First-principles data

Compound	Space group	System	Method	Calculated band gap [eV]	measured
cubic TeS3	Im-3m	-	optB88-vdW	0.00	-
monoclinic Ge5STe4 (010) surface	Cm	4.1-Å-thick slab	HSE06 hybrid DFT	0.90	-
tetragonal SrCuZnGe2 (100) surface	I-4m2	6.3-Å-thick slab	DFT (PBEsol)	0.00	-
monoclinic ZrTiGeSi3 (100) surface	C2	10.9-Å-thick slab	DFT (PBE)	0.00	-
monoclinic Sn4Se3S5	Cm	-	r2SCAN meta-GGA	1.17	SnS1.25Se0.75 (alloy, P-3m1): optical gap = 1.71 eV (300 K, piezoreflectance)
orthorhombic GeSc2SeTe3 (010) surface	Imm2	14.5-Å-thick slab	DFT-LDA	0.33	-
tetragonal RbCd4As3	P4/mmm	-	HSE03	0.44	-
wurtzite gallium monoarsenide (10-10) surface	P63mc	13.7-Å-thick slab	revPBE+D3(BJ)	1.02	bulk GaAs (sphalerite, F-43m): band gap = 1.43 eV (at Γ)
orthorhombic Fe6Co5Ni (010) surface	Cmmm	17.8-Å-thick slab	r2SCAN+rVV10	0.00	-
monoclinic Al2In2BP5	Cm	-	PBE+D3	0.81	-
orthorhombic ZrTiSi4 (110) surface	F222	4.2-Å-thick slab	DFT (PBE)	0.00	-
tetragonal Ir2Pd (100) surface	I4/mmm	4.1-Å-thick slab	DFT (PBEsol)	0.00	-
monoclinic dicopper tin trisulfide (010) surface	Cc	17.1-Å-thick slab	HSE06 hybrid DFT	0.89	-
trigonal HgZnSe2	P3m1	-	HSE03	0.65	-
HfTiSi2	-	(010)-oriented film, around 10 Å in thickness, indices relative to the ordered structure's axes, outermost Hf exchanged for Ta	DFT (PBEsol)	0.00	-
orthorhombic Al2GaAs3 (010) surface	Imm2	6.1-Å-thick slab	DFT (PBE)	0.34	-